{"formula": "Gd₂MgGe₂", "sg": "P4/mbm, No. 127", "xc": "r2SCAN", "volume per atom [Å3/atom]": 22.9, "measured": "volume 22.77 Å³/atom (diffraction)"}
{"formula": "Bi₂AlTe₂Br₅", "sg": "P1̄, No. 2", "xc": "r2SCAN+D4", "magnetization M [μ_B/atom]": 0.00}
{"formula": "KSiO(OH)₃", "sg": "R3, No. 146", "xc": "r2SCAN+rVV10", "volume per atom [Å3/atom]": 11.4}
{"formula": "Y₂C₆Te₃", "sg": "P3̄m1, No. 164", "case": "element: C", "xc": "PET-MAD, harmonic (on a structure that the potential relaxed and DFT didn't)", "frequency of the softest zone-centre optic mode with a machine-learning interatomic potential (negative when imaginary) [1/cm]": 6, "ω_max(Γ) (MLIP, no LO-TO splitting) [1/cm]": 1496, "MLIP-predicted frequency of the softest cell-doubling mode (negative for an unstable mode) [1/cm]": -2, "highest phonon frequency from a machine-learned interatomic potential [1/cm]": 1500}
{"formula": "LiBeP", "sg": "P4/nmm, No. 129", "xc": "diffusion Monte Carlo on cohesion (with LDA's fixed nodes, against r2SCAN)", "cohesive energy correction ΔE_coh from diffusion quantum Monte Carlo [eV atom⁻¹]": -0.18}
{"formula": "Cs₂PbF₆", "sg": "P3̄m1, No. 164", "xc": "r2SCAN", "E_form [eV atom⁻¹]": -2.66}
{"formula": "Mg₂MnOF₄", "sg": "Pnnm, No. 58", "xc": "r2SCAN+U", "E_form [eV atom⁻¹]": -3.32}
{"formula": "NiFe2TiO6", "sg": "R3", "case": "transition: Curie", "xc": "r2SCAN+U fit to orders, Monte Carlo", "Curie temperature from energy mapping [K]": 193}